DFT results

| compound | symmetry | system | theory | remark | result | experiment |
|---|---|---|---|---|---|---|
| CrHg2Ge2 | Imm2, no. 44 | - | PBEsol | - | density of states within about 0.2 eV of the Fermi level 0.357 states/eV per atom; spin polarisation near the Fermi level 21.88 %; largest spin moment on one atom 3.384 μB | - |
| TiNbBa2O6 | P4/mmm, no. 123 | under +6.75% shear between [100] and [001] | PBEsol | - | density of states within about 0.2 eV of the Fermi level 0.218 states/eV per atom; energy relative to the unstrained cell 18.93 meV/atom; shear stress 6.949 GPa | - |
| ReWS4 | P-6m2, no. 187 | - | LDA | - | density of states within about 0.2 eV of the Fermi level 0.587 states/eV per atom | - |
| ordered Ba0.5Ca0.5NbO3 | P4/mmm, no. 123 | under +1.8% shear between [001] and [110] | r2SCAN | - | density of states within about 0.2 eV of the Fermi level 0.243 states/eV per atom; energy relative to the unstrained cell 0.829 meV/atom; shear stress 1.112 GPa | - |
| ordered Hf0.5Zr0.5MoN2 | Pmm2, no. 25 | (001) in-plane biaxial strain of +2% | PBE | - | density of states within about 0.2 eV of the Fermi level 0.312 states/eV per atom | - |
| hafnium mononitride (HfN) | P63/mmc, no. 194 | - | PBE | - | density of states within about 0.2 eV of the Fermi level 0.258 states/eV per atom | - |
| Ga2NP | P3m1 | - | PW91 | - | density of states within about 0.2 eV of the Fermi level 0.081 states/eV per atom | - |
| Pt2TiLi | Fm-3m, no. 225 | - | PBEsol | - | density of states within about 0.2 eV of the Fermi level 0.668 states/eV per atom; mean Fermi velocity 5.215 10⁵ m/s | - |
| ScNbSiGe | Pmc21 | on the lattice of ScVSiGe | PBEsol | - | density of states within about 0.2 eV of the Fermi level 0.227 states/eV per atom | - |
| C15 Al2Ca | Fd-3m, no. 227 | - | r2SCAN | - | density of states within about 0.2 eV of the Fermi level 0.407 states/eV per atom | - |
| TaWN2 | Imm2 | +1% biaxial strain in the (001) plane | LDA | - | density of states within about 0.2 eV of the Fermi level 0.359 states/eV per atom; mean Fermi velocity 5.319 10⁵ m/s | - |
| VTaS5 | I4mm, no. 107 | - | PBE | - | density of states within about 0.2 eV of the Fermi level 0.575 states/eV per atom | - |
| Rh6GeSi | P4/mmm | - | PBE | - | density of states within about 0.2 eV of the Fermi level 1.160 states/eV per atom | - |
| Mo3W2Nb | Cmm2, no. 35 | (010) in-plane biaxial strain of +1.5% | revPBE | - | density of states within about 0.2 eV of the Fermi level 0.519 states/eV per atom | - |
| NbV2N3 | P-3m1, no. 164 | cell parameters taken from Ti2NbN3 | r2SCAN | - | density of states within about 0.2 eV of the Fermi level 0.773 states/eV per atom | - |
| Sn2TaS3Se3 | P3m1, no. 156 | - | PBEsol | - | density of states within about 0.2 eV of the Fermi level 0.245 states/eV per atom | - |
| B2 MgAg | Pm-3m | +3% uniaxial strain along [110] | PBE+SOC | - | density of states within about 0.2 eV of the Fermi level 0.273 states/eV per atom; mean Fermi velocity 12.59 10⁵ m/s; energy relative to the unstrained cell 5.283 meV/atom; uniaxial stress, positive in tension 2.950 GPa | - |
| NiSc3BC3 | Cm, no. 8 | - | LDA | - | density of states within about 0.2 eV of the Fermi level 0.397 states/eV per atom | - |
| ordered ScHf2.5Zr0.5N | Amm2, no. 38 | (100) in-plane biaxial strain of -0.75% | PBEsol | - | density of states within about 0.2 eV of the Fermi level 0.623 states/eV per atom; energy relative to the unstrained cell 1.832 meV/atom; mean in-plane stress, positive in tension -2.023 GPa | - |
| PdPtTi2Si4 | Pm, no. 6 | - | r2SCAN | - | density of states within about 0.2 eV of the Fermi level 0.381 states/eV per atom | - |
| Al2CrB6 | R-3m, no. 166 | - | LDA | doubtful | density of states within about 0.2 eV of the Fermi level 0.092 states/eV per atom | - |
| MoN | P63/mmc | -2.4% biaxial strain in the (0001) plane, other dimensions held | r2SCAN | - | density of states within about 0.2 eV of the Fermi level 0.327 states/eV per atom; energy relative to the unstrained cell 32.50 meV/atom; mean in-plane stress, positive in tension -23.14 GPa | - |
| HfWNb2Si4 | Pm | - | PBE | - | density of states within about 0.2 eV of the Fermi level 0.562 states/eV per atom | - |
| Ti5CN4 | R-3m | - | PBEsol | - | density of states within about 0.2 eV of the Fermi level 0.377 states/eV per atom | - |
| BiAuSe2 | P3m1, no. 156 | at p = 2 GPa | PBE | - | density of states within about 0.2 eV of the Fermi level 0.171 states/eV per atom | - |
| ordered Hf0.5Ti0.5N | Pmmn, no. 59 | (001) in-plane biaxial strain of -1% | r2SCAN | - | density of states within about 0.2 eV of the Fermi level 0.352 states/eV per atom; energy relative to the unstrained cell 3.831 meV/atom; mean in-plane stress, positive in tension -5.869 GPa | - |
| face-centered cubic titanium | - | - | PBE | - | density of states within about 0.2 eV of the Fermi level 1.734 states/eV per atom; mean Fermi velocity 3.348 10⁵ m/s; Drude plasma energy (mean over directions) 5.735 eV; resistivity times mean free path, ρλ (mean over directions) 5.521 10⁻¹⁶ Ω m² | Ti (P63/mmc): plasma energy 2.52 eV (Drude fit by eye to infrared optical constants) |
| Mo2VS3Se3 | P3m1, no. 156 | cell parameters taken from NbMo2S3Se3 | optB88-vdW | - | density of states within about 0.2 eV of the Fermi level 0.186 states/eV per atom; spin polarisation near the Fermi level -53.94 %; largest spin moment on one atom 0.861 μB | - |
| WTiO4 | Cmmm | +1.2% uniaxial strain along [001] | PBE | - | density of states within about 0.2 eV of the Fermi level 0.652 states/eV per atom; energy relative to the unstrained cell 1.319 meV/atom; uniaxial stress, positive in tension 3.240 GPa | - |
| B20 manganese monosilicide | - | ε_biax = +1% in the (001) plane, all other strains zero | PBE | - | density of states within about 0.2 eV of the Fermi level 0.610 states/eV per atom; spin polarisation near the Fermi level -56.51 %; largest spin moment on one atom 1.038 μB; mean in-plane stress, positive in tension 4.831 GPa | unstrained MnSi (B20, P213): ordered moment 0.4 μB (for Mn, approximate, low-temperature helical phase) |
| VMoSe4 | - | two-dimensional crystal | PBE | - | density of states within about 0.2 eV of the Fermi level 0.500 states/eV per atom; spin polarisation near the Fermi level -18.62 %; largest spin moment on one atom 0.585 μB | - |
| SnNbMoSe6 | P3m1 | at 8 GPa | vdW-DF-cx | - | density of states within about 0.2 eV of the Fermi level 0.390 states/eV per atom | - |